Simulation summary

Measurements on HfS3 (monoclinic P2_1/m, P21/m) find a band gap of 2.45 eV (single crystal, UV-VIS absorption). When HfS3 (Cmcm) is calculated with HSE, the calculated band-gap energy is 1.79 eV.
We ran r2SCAN+rVV10 on TlMnScTe3 (Cmcm) and found that its calculated band-gap energy is 1.18 eV.
When YSc₂Ni₃ (P4/mmm) is calculated with r²SCAN, the calculated band-gap energy is 0.00 eV.
We ran HSE on DyAgTe₂ (P4̄2₁m) (remark: 4f levels left out) and found that its calculated band-gap energy is 1.42 eV.
When Ag7Hf6F31 (R-3) is calculated with HSE, the calculated band-gap energy is 4.83 eV.
When ThI₂Br₂ (C2/m) is calculated with HSE, the calculated band-gap energy is 3.66 eV.
When PrHAt₂ (R3m) is calculated with HSE (remark: 4f levels left out), the calculated band-gap energy is 3.20 eV.
We ran HSE on vanadium fluorophosphate (P1̄) and found that its calculated band-gap energy is 2.84 eV.